Calculated properties

Measurements on unstrained CsMn2P2 (I4/mmm) find a = 4.095, c = 14.204 Å (298 K, X-ray powder diffraction). With DFT (PBE), we obtain for CsMn2P2 (I4/mmm, no. 139) ((110) in-plane biaxial strain of -1.5%) a unit cell dimension a of 3.797 Å, a unit cell dimension c of 14.57 Å, a density of 4.817 g/cm3, a mean distance to the closest neighbouring atom of 2.531 Å, a minimum first-shell distance around Mn of 2.268 Å and a longest Mn–neighbour distance in the first coordination sphere of 2.268 Å. With r2SCAN+SOC, we obtain for bismuth antimonide (BiSb) (P4/mmm, no. 123) (Pm before optimization) a N(E) within ~0.2 eV of E_F of 0.537 states/eV per atom and an energy per atom referenced to the P4/mmm structure of 0.00 meV per atom. Calculations on Zr2SiPb (Pmn21) with PET-MAD-S 1.6 (machine-learned potential) yield a mean atomic volume of 21.3 Å3/atom. With EAM (force field), we obtain for Co4Fe5Ni (Cmmm, no. 65) (remark: without LO-TO splitting) a highest Γ-point phonon frequency of 317 cm^-1. Calculations on elpasolite F6KRb2Sc (Fm-3m, no. 225) with optB88-vdW (remark: doubtful) yield a reciprocal of the direction-averaged inverse hole effective mass of 5.643 m_0. With PBE+D3(BJ), we obtain for Tl2Al2SSe3 (P3m1) (-2.4% uniaxial strain along [1-100]) a unit cell dimension a of 3.805 Å, a unit cell dimension c of 16.24 Å, a density of 5.875 g/cm3, a mean distance to the closest neighbouring atom of 2.540 Å, a minimum first-shell distance around Al of 2.455 Å and a longest Al–neighbour distance in the first coordination sphere of 2.640 Å. Calculations on a two-dimensional structure of Pt4S7Se (isotropic in-plane strain of +2%) with DFT (PBE) yield a computed lowest direct band-gap energy E_dir of 1.622 eV. Experiment gives CdTe (F-43m) a density of 5.9 g/cm³ (298 K). With DFT (PBEsol), we obtain for CdTe (P6422) a unit cell dimension a of 4.529 Å, a unit cell dimension c of 10.29 Å, a density of 6.544 g/cm3, a mean distance to the closest neighbouring atom of 2.840 Å, a minimum first-shell distance around Te of 2.840 Å and a longest Te–neighbour distance in the first coordination sphere of 2.840 Å. Calculations on manganese dioxide (MnO2) (P42nm, no. 102) ((001) in-plane biaxial strain of +1.5%) with r2SCAN meta-GGA yield a (001) out-of-plane strain of -1.025 %. With DFT (PBE), we obtain for a two-dimensional structure of Bi2Br3I3 (+2.4% in-plane uniaxial strain perpendicular to the shortest lattice vector) (remark: doubtful) an EA of 4.12 eV. With PET-OMat-S (machine-learned potential), we obtain for Si3Sn (P-4m2, no. 115) (uniaxially strained by +0.75% along [110]) a lowest optical phonon frequency at Γ (imaginary shown as negative) of 98.33 cm^-1. Calculations on PbRuO3 (R3m) with DFT (PBE) yield a density of 9.227 g/cm3, a mean distance to the closest neighbouring atom of 2.089 Å, a unit cell dimension a of 5.650 Å, a unit cell dimension c of 6.958 Å and a mean distance between the ruthenium site and the 3 closest atoms of 1.976 Å. With Stillinger-Weber (force field), we obtain for CdS2Se2Zn3 (P3m1, no. 156) (pressurized to 8 GPa) a mean atomic volume of 20.5 Å3/atom. Calculations on FeMgPd (Imma, no. 74) with DFT (PBE) yield a N(E) within ~0.2 eV of E_F of 0.622 states/eV per atom, a spin polarization around the Fermi energy of -39.89 % and a largest single-site spin moment (m_max) of 2.683 μ_B. With DFT (PBEsol), we obtain for Al2Fe6Si3Sn (P3m1, no. 156) a mean atomic volume of 13.8 Å3/atom. Calculations on Ba3Nb2O9Sn (P4/mmm, no. 123) with r2SCAN+rVV10 yield a N(E) within ~0.4 eV of E_F of 0.185 states/eV per atom. With PET-OMat-S (machine-learned potential), we obtain for Zn8SSe4Te3 (P3m1) (remark: without LO-TO splitting) a highest Γ-point phonon frequency of 298 cm^-1. With MACE-MPA-0+D3(BJ) (machine-learned potential), we obtain for a two-dimensional structure of boron arsenide (BAs) an average in-plane Young's modulus of the sheet of 79.15 N/m. Calculations on Ru4Ge3Sn (R3) with DFT (PBEsol) yield a mean atomic volume of 14.8 Å3/atom. In experiments on Fe2MnSi (Fm-3m), a = 5.59 Å (diffraction). Calculations on L21 Fe2MnSi with DFT (PBEsol) yield a density of 7.683 g/cm3, a mean distance to the closest neighbouring atom of 2.391 Å, a unit cell dimension a of 5.522 Å and a mean distance between the iron site and the 8 closest atoms of 2.391 Å. Experiment gives MnO (Fm-3m) an ordered moment of 4.79 μB (for Mn). Calculations on rock-salt manganese(II) oxide with RPBE (remark: not the ground state) yield a N(E) within ~0.2 eV of E_F of 0.311 states/eV per atom, a mean carrier speed at the Fermi energy of 2.890 10⁵ m/s, a spin polarization around the Fermi energy of 44.76 % and a largest single-site spin moment (m_max) of 4.348 μ_B. Calculations on tantalum digermanide (TaGe2) (I4/mmm, no. 139) with DFT (PBEsol) (remark: doubtful: differences from other cells or methods may come from unequal k-meshes, smearings or other settings) yield a lowest optical phonon frequency at Γ (imaginary shown as negative) of 166.7 cm^-1. Calculations on BiNiO3 (R3c) (spins alternating (0001) planes) with DFT-LDA yield an E − E(FM start) of 3.96 meV per Ni atom. Calculations on AlBi2O6Ti (P4/mmm, no. 123) with MACE-MPA-0 (machine-learned potential) yield a mean atomic volume of 11.8 Å3/atom.